Calculated properties

Nb₃Se₅Cl₇ (P2₁/m), lattice parameters and atomic positions from r2SCAN+rVV10 / r2SCANh / calculated band gap 1.92 eV [expt.: band gap = 1.49 eV (monoclinic, 300 K)]
m-gallium telluride / PBEsol / calculated band gap 0.84 eV [expt.: band gap = 1.8 eV (layered, 0 K)]
nickel phosphorus trisulfide (NiPS₃) (C2/m) / HSEsol / calculated band gap 2.87 eV [expt.: band gap = 1.6 eV (monoclinic, approximate)]
disodium octaborate (Na₂B₈O₁₃) (P2₁/c) / B3LYP / calculated band gap 7.37 eV
1T-tin disulfide, lattice parameters and atomic positions from r2SCAN+rVV10 / HSE06, changed by as much as spin-orbit coupling changes the semilocal one / calculated band gap 2.32 eV [expt.: band gap = 2.2 eV (CdI2 type, berndtite)]
brownmillerite-type Sr₂Co₂O₅ (Ima2) / BEEF-vdW / calculated band gap 0.00 eV
K2O2 (Cmce) / rVV10 / calculated band gap 2.25 eV
CsErZnTe₃ (Cmcm), lattice parameters and atomic positions from r2SCAN+rVV10 / HISS (remark: 4f levels left out) / calculated band gap 2.34 eV [expt.: band gap = 2.12 eV (orthorhombic, approximate)]
CsBa₂SnS₄Cl (P2₁/c), lattice parameters and atomic positions from r2SCAN+rVV10 / G₀W₀@HSE06 / calculated band gap 4.70 eV [expt.: CsBa2SnS4Cl (α, monoclinic): band gap = 2.6 eV]
stannite copper cobalt tin sulfide / vdW-DF-cx / calculated band gap 0.00 eV
Li₂Mo₂O₅(SeO₃)₂ (Pmn2₁) / LDA / calculated band gap 2.42 eV
rhombohedral CsGeBr3 (R3m) / optB88-vdW / calculated band gap 0.96 eV
cubic vanadium monoxide, geometry: r2SCAN+U / G₀W₀@HSE06 with spin-orbit coupling / calculated band gap 3.29 eV
Ba₆BiB₃S₁₂ (P2₁/c) / r2SCANh / calculated band gap 3.52 eV
palladium thiophosphate (Pd₃P₂S₈) (P3̄m1), lattice parameters and atomic positions from r2SCAN+rVV10 / LC-ωPBE / calculated band gap 7.60 eV [expt.: optical gap = 2.2 eV (approximate value)]
K₃Cu₃Th₂S₇ (Cmcm) / vdW-DF2 / calculated band gap 1.54 eV [expt.: optical gap = 2.49 eV (at an unstated temperature, by optical spectroscopy)]